Within DFT-r2SCAN, CdY2ScC (P4/mmm) is found to have a ΔEf of -0.53 eV atom⁻¹.

Within DFT-HSE06, Mn5Ni (P-62m) is found to have a cell volume per atom of 10.1 Å³ per atom.

Cs3RbN6Cl2 (P4) was studied in DFT-r2SCAN, where its calculated density equals 3.478 g/cm³, its mean nearest-neighbour (NN) spacing equals 2.247 Å, its unit-cell parameter a equals 6.158 Å, its lattice constant c equals 8.047 Å and its average distance from the Cl site to its 18 nearest neighbors equals 3.963 Å.

Si4SeS5O2 (P1) was studied in DFT-r2SCAN, where its ε(0) equals 6.5.

Er3InO (Pm-3m) was studied in mBEEF, where its density of states N(E) averaged over approximately EF ± 0.2 eV equals 1.467 states/eV per atom, its spin polarization near EF equals -81.04 % and its maximum spin magnetic moment on a single atom equals 2.344 μ_B.

Within MACE-MPA-0 (machine-learned potential), TiMo3C2N2 (P-3m1) is found to have a VRH shear modulus G of 112.7 GPa, a polycrystalline Young's modulus (Hill) of 304.2 GPa, a C11 of 499.5 GPa, a C12 of 214.7 GPa, a C13 of 253.4 GPa and a C33 of 613.0 GPa.

Within PET-OMAD-S (machine-learned potential), MgAl2Se4 (I-42m) is found to have a compression modulus of 38 GPa.

Ag2HgSnS3Se (Cm) was studied in PET-MAD-S 1.6 (machine-learned potential), where its cell volume per atom equals 25.5 Å³ per atom.

Nb3Ru4Mo (P4/mmm) was studied in MGGAC, where its calculated Eg equals 0.00 eV.

Experiment gives V2AlC (MAX phase) a resistivity of 25 μΩ cm (300 K, residual resistivity ratio 7.1). Within DFT-PBEsol, V2AlC (R-3m) is found to have an intrinsic resistivity at 300 K of 31.9 μΩ cm.

When InTe (Fm-3m) is measured, the volume is 29.22 Å³/atom (diffraction). Within r²SCAN+rVV10, InTe (Immm) is found to have a cell volume per atom of 29.5 Å³ per atom.

MgZrAu2 (P63/mmc) was studied in DFT-PBEsol, where its compression modulus equals 128 GPa.

NaBrF2 (P63/mmc) was studied in HLE16, where its calculated Eg equals 2.40 eV.

Within r²SCAN-L, Ta2HfSi3C6 (P3m1) is found to have a cell volume per atom of 12.6 Å³ per atom.

In the lab, Y2AlSi2 (Immm) shows a volume of 20.17 Å³/atom (diffraction). Y2AlSi2 (C2/m) was studied in DFT-r2SCAN, where its cell volume per atom equals 20.4 Å³ per atom.

Within BEEF-vdW, CsRbK2Cd4As4 (C2/m) is found to have a wavenumber of the lowest-lying optical phonon at the Brillouin zone centre (negative if imaginary) of 33.51 cm^-1.

SrNiSi (P4/nmm) was studied in DFT-r2SCAN, where its calculated density equals 4.103 g/cm³, its mean nearest-neighbour (NN) spacing equals 2.588 Å, its unit-cell parameter a equals 3.984 Å, its lattice constant c equals 8.896 Å and its average distance from the Ni site to its 4 nearest neighbors equals 2.277 Å.

Na3LiBr4 (Pm-3m) was studied in DFT-PBEsol, where its ΔEf equals -1.65 eV atom⁻¹.

TiRh4Zn2Ge (P4/mmm) was studied in MS-PBEl, where its density of states N(E) averaged over approximately EF ± 0.2 eV equals 0.287 states/eV per atom.

TaNbCo (Fmmm) was studied in HSE12s+SOC, where its density of states N(E) averaged over approximately EF ± 0.2 eV equals 0.582 states/eV per atom.

Within DFT-PBEsol, NaZnSO4F (C2/c) (remark: without LO-TO splitting) is found to have a highest Γ-point phonon frequency of 1117 cm^-1.

ZnSnF6 (Fm-3m) was studied in PET-MAD-S 1.6 (machine-learned potential), where its ΔEf equals -2.68 eV atom⁻¹.

LaBiO2Te (I4mm) was studied in SCAN+rVV10, where its direction-averaged hole mass mh (harmonic mean) equals 0.540 m_0.

alpha-SrSiO3 (C2/c) (-0.8% biaxial strain in the (100) plane) was studied in DFT-HSE06 (remark: without LO-TO splitting), where its highest Γ-point phonon frequency equals 1163 cm^-1.